First-principles data

NiLu in Pnma, No. 62 was studied in rev-vdW-DF2, where its ΔH_f equals -0.52 eV per atom. Experimentally, it has a formation enthalpy of -95 kJ/mol (give or take 0.023, by high-temperature direct synthesis calorimetry).